Simulation summary

monoclinic Sn6As5P (Cm) was studied in rVV10, where its cell volume per atom equals 28.9 Å3/atom.
Within SevenNet-0 (machine-learned potential), tetragonal CuScS2 (I-42d) (strained +1.12% in shear between [001] and [110]) is found to have an elastic strain energy of 0.188 meV per atom and a tangential stress of 0.253 GPa.
Within SevenNet-0 (machine-learned potential), tetragonal Lu4N3 (I4/mmm) (remark: without LO-TO splitting) is found to have a highest Γ-point phonon frequency of 416 cm^-1.
Within r2SCAN+D3(BJ), monoclinic In3Bi3S2Se2Te5 (Cm) is found to have an electron band mass of 0.85 m_0.
Within rSCAN, Ba2RuTlO6 (Fm-3m) (remark: not the ground state; doubtful: it includes the strain energy of another functional's geometry) is found to have an E_form of -1.95 eV per atom.
Within LAK, tetragonal Sc3AuIn2 (P4/mmm) is found to have a calculated E_gap of 0.00 eV.
rhombohedral CuIn4Sb4S (R3m) was studied in BLYP (remark: doubtful: it includes the strain energy of another functional's geometry), where its E_form equals -0.10 eV per atom.
Within vdW-DF2, monoclinic Sn2TiS6 (C2/m) is found to have a cell volume per atom of 24.4 Å3/atom.
Within rev-vdW-DF2, WSSe (P-3m1) (-2.4% biaxial strain in the (0001) plane) is found to have a cell volume per atom of 18.6 Å3/atom.
tetragonal WRu3Cu2 (P4/mmm) was studied in r2SCAN+SOC, where its near-Fermi-level density of states (DOS, window half-width ≈ 0.2 eV) equals 1.311 states/eV per atom.
BeCN2 (I-4m2) (+1.5% biaxial strain in the (001) plane) was studied in TM, where its cell volume per atom equals 9.6 Å3/atom.
trigonal MgLaCu2P2 (P-3m1) was studied in DFT-PBEsol, where its lowest Γ-point phonon frequency excluding acoustic modes (imaginary reported as negative) equals 106.5 cm^-1.
Within PBEsol+D3(BJ), orthorhombic SiO2 (Ibam) (P = 6 GPa) is found to have a cell volume per atom of 10.6 Å3/atom. As measured, SiO2 (P3121) at ambient pressure has a volume of 12.58 Å³/atom (diffraction).
Within rVV10, trigonal ZrSn2S2Se4 (P3m1) is found to have an E_form of -0.73 eV per atom.
tetragonal Sr4NiPtZn2N2 (I4/mmm) was studied in DFT-PBEsol, where its E_form equals -0.44 eV per atom.
Within r2SCAN+D3(BJ), LuZrTi2P2 (I4mm) (-0.75% biaxial strain in the (001) plane) is found to have a near-Fermi-level density of states (DOS, window half-width ≈ 0.2 eV) of 0.644 states/eV per atom, an elastic strain energy of 1.828 meV per atom and a mean in-plane normal stress in the tension-positive convention of -2.338 GPa.
Within HSE06+D3(BJ), AlBiSe (P21/m) (-2.4% uniaxial strain along [010]) is found to have a calculated Eg^dir of 0.940 eV, an elastic strain energy of 3.706 meV per atom and a uniaxial stress (+ tensile, − compressive) of -1.761 GPa.
orthorhombic BeZn2Te3 (Imm2) was studied in PET-OMAD-S+D3(BJ) (machine-learned potential), where its cell volume per atom equals 24.9 Å3/atom.
Within DFT-HSE06, hexagonal perovskite Ba5Ta4O15 is found to have a cell parameter a of 5.790 Å, a lattice constant c of 11.86 Å, a theoretical density of 7.958 g/cc, an average nearest-neighbor distance of 2.090 Å, a minimum first-shell coordination distance d_min of Ta of 1.846 Å and a maximum distance from Ta to its first-shell neighbors of 2.073 Å. Experiment gives Ba5Ta4O15 (P-3m1) a = 5.79, c = 11.75 Å (Ba5Ta4O15 type).
orthorhombic CoGe2 (Cmce) (strained +1.8% in shear between [001] and [100]) was studied in DFT-PBEsol, where its lowest Γ-point phonon frequency excluding acoustic modes (imaginary reported as negative) equals 112.3 cm^-1.
Within DFT-HSE06, tetragonal CaMgIn (P4/nmm) (P = 1 GPa) is found to have a calculated E_gap of 0.00 eV.
Within DFT-r2SCAN, monoclinic Ca2Fe2Ge2C (C2/m) is found to have an E_form of -0.31 eV per atom.
Within DFT-HSE06, orthorhombic MoPt2 (Immm) (uniaxial strain ε = -2% along [010]) is found to have a near-Fermi-level density of states (DOS, window half-width ≈ 0.2 eV) of 0.475 states/eV per atom, an average electron speed at the Fermi level of 6.426 10⁵ m/s, an elastic strain energy of 5.531 meV per atom and a uniaxial stress (+ tensile, − compressive) of -6.031 GPa.
PtTe2 (P-3m1) was studied in optB88-vdW, where its cell volume per atom equals 25.9 Å3/atom. In the lab, it shows a volume of 24.43 Å³/atom (diffraction).
Within BEEF-vdW, Sn2SSeTe2 (P3m1) (remark: doubtful: it relaxed to a cell whose proportions differ from the given one's by over 8%) is found to have a calculated E_gap of 0.00 eV.
trigonal CdZn3S3Te (P3m1) (uniaxial strain ε = -1.5% along [1-100]) was studied in DFT-HSE06 (remark: without LO-TO splitting), where its highest Γ-point phonon frequency equals 334 cm^-1.
AlRh (Cmmm) was studied in DFT-PBEsol, where its EPC constant λ equals 0.116 and its electron mean free path at room temperature equals 55.73 nm.
Within vdW-DF3-opt1, tetragonal RuRhGa2 (P4/mmm) is found to have a cell volume per atom of 13.5 Å3/atom.
tetragonal Pt2Co4AlGa5 (I4/mmm) was studied in r2SCAN+rVV10, where its E_form equals -0.35 eV per atom.
rhombohedral In2Al3N5 (R3m) ((0001) in-plane biaxial strain of +2%, no out-of-plane cell relaxation) was studied in DFT-r2SCAN (remark: without LO-TO splitting), where its highest Γ-point phonon frequency equals 817 cm^-1.
tetragonal Rb2CdF4 (I4/mmm) (under biaxial strain of -0.8% in the (001) plane) was studied in HSEsol, where its calculated E_gap equals 5.70 eV.
Within SCAN, tetragonal RhZn2Ga (P4/mmm) is found to have a near-Fermi-level density of states (DOS, window half-width ≈ 0.2 eV) of 0.370 states/eV per atom and an average electron speed at the Fermi level of 8.217 10⁵ m/s.